DFT results

PBEsol gives cubic AuY (Pm$\bar{3}$m, #221) (keeping the LuAu lattice) an electronic DOS in a window of about ±0.2 eV centered on the Fermi energy of 0.624 states/eV per atom, a Fermi velocity averaged over the Fermi surface of 6.076 10⁵ m/s, a directionally averaged bare plasma frequency of 5.682 eV and a direction-averaged ρλ of 10.62 10⁻¹⁶ Ω m².
r2SCAN predicts that alpha-Ta ((001)-plane biaxial strain: +0.75%) has an average volume per atom of 18 Å³ per atom. In experiments on unstrained Ta (Im-3m), the volume is 18.06 Å³/atom (diffraction).
PBE predicts that Si (external pressure of 8 GPa) (remark: without LO-TO splitting) has a highest optical phonon frequency at Γ of 542 1/cm. Measurements on Si (diamond cubic, Fd-3m) at ambient pressure find a highest zone-centre phonon of 520 cm⁻¹ (single crystal, micro-Raman).
PBEsol predicts that AlN ((10$\bar{1}$0)-plane biaxial strain: +1%, cell clamped out of plane) has a theoretical bandgap of 3.9 eV. In experiments on unstrained AlN (wurtzite, P63mc), the band gap is 6.2 eV (298 K).
PBEsol gives AlB2-type NbB$_2$ (P6/mmm, #191) an E$_{form}$ of -0.8 eV atom⁻¹. Measurements on it find a formation enthalpy of -247 kJ/mol (298 K, oxygen bomb calorimetry).
PBEsol predicts that tetragonal AlGa$_2$PSb$_2$ (I$\bar{4}$m2, #119) has a v$_t$ (polycrystal) of 2.690 km s⁻¹ and a θ$_D$^el of 301.3 K.
PBE predicts that delafossite AlCuO$_2$ (R$\bar{3}$m, #166) has an arithmetic mean of the Voigt and Reuss shear moduli of 79.18 GPa, a VRH Young's modulus of 205.4 GPa, an elastic stiffness coefficient c$_{11}$ of 284.7 GPa, an elastic stiffness coefficient c$_{12}$ of 75.04 GPa and an elastic stiffness coefficient c$_{13}$ of 82.14 GPa.
PBEsol predicts that wurtzite CdTe (external pressure of 1.5 GPa) has an average volume per atom of 33 Å³ per atom. As measured, CdTe (F-43m) at ambient pressure has a volume of 34.01 Å³/atom (diffraction).